Calculated properties

| Compound | Symmetry | System | Functional | Remark | Calculated bandgap [eV] | measured |
|---|---|---|---|---|---|---|
| rock salt LiBr | Fm-3m, #225 | - | GW (G0W0@PBE) | - | 7.11 | band gap 7.9 eV |
| orthorhombic C1 Hf1 N2 Nb2 | Immm, #71 | - | DFT-PBE | - | 0.00 | - |
| CuAu-ordered InGaP2 | P-4m2, #115 | - | GW (G0W0@PBEsol) | - | 1.51 | InGaP2 (phase not stated): band gap 1.86 eV (lattice-matched to GaAs; varies with ordering) |
| α-HgS | - | - | HSE06@PBE | - | 1.95 | band gap 2.1 eV (red form) |
| orthorhombic Ag1 Au1 Ta2 | Pmmm, #47 | - | DFT-PBEsol | - | 0.00 | - |
| trigonal Hg1 Se2 Zn1 | P3m1, #156 | uniaxial strain ε = +2.4% along [1-100] | PBE0 | doubtful: the step to a band edge, which was taken from another method's bands, may not hold here | 1.16 | - |
| orthorhombic Nb2 O5 | Pmmn, #59 | - | PBE+D3(BJ) | - | 2.26 | Nb2 O5 (phase not stated): band gap 3.49 eV |
| VFeC | P3m1 | at 2 GPa | DFT-PBEsol | - | 0.00 | - |
| hexagonal Al1 B3 Ga2 N6 | P-6, #174 | - | r2SCAN+rVV10 | - | 3.12 | - |
| trigonal Ga1 S1 Se1 Tl1 | P-3m1, #164 | - | PBE+D3(BJ) | - | 0.00 | - |
| B2 ZrRu | - | pressure: 10 GPa | RPBE | - | 0.00 | - |
| orthorhombic La1 Na1 O6 Zr2 | Imm2, #44 | under uniaxial strain of +2% in the [010] direction, other dimensions fixed | HSE06@PBE | - | 5.71 | - |
| monoclinic Ge1 N4 Si1 Zn2 | Pc, #7 | - | HSE06@PBE | - | 4.20 | - |
| monoclinic Li5 O5 Sb1 | C2/m, #12 | uniaxial strain ε = +3% along [001] | GW (G0W0@PBE) | - | 5.26 | - |
| monoclinic Br4 Zr1 | P2/c, #13 | biaxially strained by +3% in the (001) plane | DFT (LDA) | - | 2.73 | - |
| orthorhombic As1 Ga4 P2 Sb1 | Amm2, #38 | uniaxial strain ε = +1.5% along [100] | DFT-PBE | - | 0.00 | - |
| WS2 | P63/mmc | - | DFT (LDA) | - | 0.85 | band gap 1.4 eV (indirect, bulk) |
| PdSi | Pm-3m | - | DFT (LDA) | - | 0.00 | PdSi (B31, Pnma): band gap 0 eV (a metal, no gap) |
| rhombohedral Cd5 S3 Se2 | R3m, #160 | pressure: 4 GPa | mBJ | - | 2.21 | - |
| rhombohedral Se8 Ta3 | R-3, #148 | keeping the Ir3Se8 lattice | DFT-PBE | - | 0.00 | - |
| tetragonal Cu2 Sb1 | P4/nmm, #129 | biaxially strained by +0.75% in the (001) plane | DFT-PBE | - | 0.00 | unstrained Cu2 Sb1 (P4/nmm): band gap 0 eV (a metal, no gap) |
| monoclinic Al2 Ga1 In1 P4 | Pm, #6 | ordered, space group Pm, 62% unlike pairs | HSE06@PBE | - | 2.04 | - |
| Ca3AsSb | Pm-3m | -1.2% uniaxial strain along [110] | GW (G0W0@PBE) | - | 0.94 | - |
| B2 LiAu | - | - | DFT-r2SCAN | - | 0.00 | - |